First-principles data

GGA-PBEsol run on SnCd₅S₃Te₃ (No. 8), on the lattice of SnGe5S3Te3 finished: average distance from each atom to its closest neighbor = 2.734 Å, Cd-site bond distance averaged over the first neighbor shell = 2.833 Å
r²SCAN run on Fe3NiN4 (P-43m) finished: crystal density = 6.206 g/cm³, average distance from each atom to its closest neighbor = 1.821 Å, unit-cell parameter a = 4.227 Å, average distance from the Ni site to its 4 nearest neighbors = 1.892 Å
r²SCAN run on In₂Ga₅P₅Sb₂ (No. 160), at 1 GPa finished: V/N = 24 A^3/atom
rMS-RPBEl run on intermetallic Pt₇Cu (No. 225), +2% biaxial strain in the (001) plane finished: density of electronic states g(E) within roughly 0.2 eV on either side of the Fermi level = 1.233 states/eV per atom
r²SCAN run on HfTa₃Nb₃C₇ (hafnium tantalum niobium carbide) (No. 160), at 7.5 GPa finished: density of electronic states g(E) within roughly 0.4 eV on either side of the Fermi level = 0.293 states/eV per atom
HSE run on V₄CoNi₃Si₄ (vanadium cobalt nickel silicide) (No. 25), at 4 GPa finished: V/N = 13 A^3/atom
M11 run on ScGe₂SbTe₅ (No. 156), +1% biaxial strain in the (0001) plane finished: calculated energy gap = 3.8 eV
GGA-PBEsol run on BaCu₂S₂ (barium copper sulfide) (No. 139) (remark: without LO-TO splitting) finished: top zone-centre optical mode = 301 cm-1
HISS+SOC run on ordered LaAgAl₀.₅In₀.₅Ga₂ (No. 25) finished: calculated energy gap = 0.0 eV
MS1 run on HfFeAs (hafnium iron arsenide) (No. 189), on the lattice of NbFeAs (remark: doubtful: it relaxed to a cell whose proportions differ from the given one's by over 8%) finished: calculated energy gap = 0.0 eV
PET-OMAD-S (machine-learned potential) run on SrPdSn4 (Cmcm) finished: compression modulus = 57 GPa
HSE run on Ru₁₂AlSi₃ (ruthenium aluminum silicide) (No. 123) finished: E_f = 0.0 eV/atom
SOGGA run on intermetallic CuIrCoSn (No. 216) finished: E_f = 0.0 eV/atom
HSE run on Li₁₀SiP₂Se₁₂ (No. 105), +1% uniaxial strain along [100] (remark: doubtful) finished: hole effective mass (harmonic mean over directions) = 2.596 m_e
GLLB-SC run on Ag₂PbSiO₄ (No. 82), at 8 GPa finished: calculated minimum direct band gap = 3.219 eV
GGA-PBEsol run on intermetallic Ti₄IrCo (No. 123), +2.4% shear strain between [100] and [001] finished: average distance from each atom to its closest neighbor = 2.585 Å, min. Ti–1NN distance = 2.532 Å, longest center-to-vertex distance in the Ti coordination polyhedron = 3.325 Å
GGA-PBEsol run on indium(II) sulfide (InS) (No. 58) (remark: doubtful: it relaxed to a cell whose proportions differ from the given one's by over 8%) finished: electron band mass = 0.24 m_e; vs experimental value: electron mass 0.4 m_e (orthorhombic)
HSE run on NaNbS2 (P-6m2) finished: V/N = 18 A^3/atom; vs experimental value: NaNbS2 (P63/mmc): volume 17.81 Å³/atom (diffraction)
BLYP+D3(BJ) run on ordered MgS₀.₄Se₀.₂Te₀.₄ (No. 8) finished: V/N = 27 A^3/atom
PBE0@PBE run on caesium silver bismuth bromide (Cs₂AgBiBr₆) (No. 225), at 4.5 GPa finished: calculated energy gap = 2.5 eV; vs experimental value: Cs2AgBiBr6 (double perovskite, Fm-3m) at ambient pressure: band gap 1.95 eV
PET-MAD-S 1.6 (machine-learned potential) run on intermetallic Ti₂Ta₅ (No. 166), +2% uniaxial strain along [11-20], other dimensions held finished: strain-induced change in total energy = 4.001 meV atom⁻¹, longitudinal stress in uniaxial tension (+) or compression (−) = 3.526 GPa
HSE run on intermetallic Ba₂Pt₃CuSn₄ (No. 115), +4.5% uniaxial strain along [001] finished: V/N = 24 A^3/atom
rVV10 run on carbon ditelluride (CTe₂) (No. 60) (remark: doubtful) finished: electron band mass = 0.59 m_e
PBEsol+D3 run on ordered Cd₀.₅Zn₀.₅Te (No. 43) finished: calculated energy gap = 0.8 eV
DFT-LDA run on intermetallic CrIr₂Ni₉ (No. 123) finished: density of electronic states g(E) within roughly 0.4 eV on either side of the Fermi level = 1.716 states/eV per atom, electron spin polarization in an energy window around EF = 12.87 %, largest local magnetic moment (spin contribution) = 2.042 μB
HSE run on PbCuF4 (C2/m) finished: magnetization M = 0.2 μB per atom
HISS run on CsRbCdNiF6 (F-43m), spins ferromagnetic finished: calculated energy gap = 6.6 eV
GGA-PBEsol run on Rb₂Ag₂HfTe₄ (rubidium silver hafnium telluride) (No. 12), +1% biaxial strain in the (001) plane finished: V/N = 31 A^3/atom
PBEsol+D3 run on ordered Ba₀.₂₅Ca₀.₇₅GeO₃ (No. 6) finished: calculated energy gap = 1.4 eV
RPA@r²SCAN run on WAs2 (Cmc21) finished: E_f = -0.1 eV/atom
OFR2 run on rocksalt scandium(III) nitride (No. 225), +1.5% biaxial strain in the (110) plane finished: strain-induced change in total energy = 7.151 meV atom⁻¹, average in-plane stress (tensile positive) = 7.073 GPa
HSE run on cubic sodium metaniobate finished: calculated energy gap = 3.0 eV; vs experimental value: optical gap 3.29 eV (cubic, powder, polymerised gel synthesis, UV-visible absorption)